Benchmark for C6H6N2O2 (P21/c)

Volume: calculated: r²SCAN+rVV10 8.69 Å³/atom | measured: 9.28 Å³/atom (296 K, diffraction); 10.03 Å³/atom (298 K, diffraction)